Crystal & Symmetry & System & Method & Remark & Result & experiment \\
\hline
ScZnAlO$_{4}$ & R3m & - & DFT (PBEsol) & - & m$_{e}$* 0.40 mₑ & - \\
CdZn$_{4}$Te$_{5}$ & P3m1 & - & DFT (PBEsol) & - & B$_{0}$ 48 GPa & - \\
GdScO3 & Pnma & -3% uniaxial strain along [001] & HISS & - & volume per atom 12.3 Å^3/atom & unstrained GdScO3 (Pnma): volume 12.47 Å³/atom (diffraction) \\
La2NiP2 & I4/mmm & -1.5% biaxial strain in the (100) plane & r2SCAN meta-GGA & without LO-TO splitting & maximum zone-center phonon frequency (no LO-TO splitting) 432 1/cm & - \\